Simulation summary

Er2In2S [R-3m] by DFT (PBEsol) -> electronic density of states near the Fermi level (within about 0.2 eV) 3.175 states/eV per atom, spin polarisation in the vicinity of the Fermi level -79.97 %, largest local magnetic moment (spin contribution) 2.440 Bohr magnetons
Mg3Zn3S2Se4 [Cm] by DFT (PBEsol) -> orientationally averaged electronic relative permittivity ε_r,∞ 5.651, directionally averaged long-wavelength refractive index 2.377
YIr3B2 [P6/mmm] by hybrid DFT (HSE06) -> E_form -0.84 eV/atom
Y2SH4 [R-3m] by hybrid DFT (HSE06) -> calculated lowest direct bandgap 2.140 eV, reciprocal of the direction-averaged inverse hole effective mass 0.149 m_0
BaCaC4N4S4 [C2] by PET-OMAD-S (machine-learned potential) (remark: without LO-TO splitting) -> highest-frequency Γ mode without LO–TO splitting 2055 1/cm
In2Ga5P4As3 [Cm] by DFT (PBEsol) -> conduction-band effective mass 0.05 m_0
InGaAs2 [R3m] by HSE03 -> calculated E_gap 0.34 eV; vs experimental value: Ga0.5In0.5As (alloy, F-43m): band gap 0.81 eV
L12-ordered Au3Cu by hybrid DFT (HSE06) -> cell volume per atom 16.3 Å^3/atom; vs experimental value: volume 15.58 Å³/atom (diffraction)